Calculated properties

We ran SCAN on B1 HfN (external pressure of 6 GPa) and found that its average volume per atom is 11.1 Å³/atom. As measured, HfN (Fm-3m) at ambient pressure has a volume of 11.53 Å³/atom (diffraction).
When HfTi3Si4 in Pmmm (-0.5% biaxial strain parallel to (010)) is calculated with PET-MAD-S 1.6 (machine-learned potential), the average volume per atom is 15.2 Å³/atom.